Simulation summary

Within PBEsol+DMFT, Cs2RuCl5Br (space group I4mm) (+1.5% uniaxial strain along [100], other dimensions held) is found to have a maximum dynamically screened moment of a d shell in the paramagnetic state of 1.759 Bohr magnetons and a max. instantaneous d moment of 2.138 Bohr magnetons.

Within B3PW91, Ga2 S1 Te1 (space group P-3m1) (P-3m1 atomic arrangement with 0% mixed pairs) is found to have a calculated E_gap of 1.88 eV.

Experimentally, CdTe (P63mc) has a band gap of 1.47 eV (film, UV-Vis absorption). Within DFT-HSE06, wurtzite CdTe (applied [11-20]–[1-100] shear of +2.4%) is found to have a calculated E_gap of 1.49 eV.

Co1 Pd2 Pt1 Si4 (space group Pm) was studied in DFT-PBEsol, where its E_f equals -0.65 eV atom⁻¹.

CdMnSe2 (space group Cm) was studied in MACE-MPA-0+D3(BJ) (machine-learned potential), where its elastic Debye temperature θD equals 163.1 K.

Within optB88-vdW, Co4Pd (space group R-3m) (spins ferromagnetic) is found to have a cell volume per atom of 11.9 Å³ per atom.

Fe3 Ni12 Pd1 (space group P4/mmm) (applied [001]–[110] shear of +4.5%) was studied in PBEsol+DMFT, where its calculated E_gap equals 0.00 eV.

Within DFT-r2SCAN, wurtzite InSb (space group P6_3mc) (uniaxial [0001] strain of -2.4%) is found to have an energy relative to the unstrained structure of 5.213 meV per atom and a uniaxial stress (+ tensile, − compressive) of -1.978 GPa.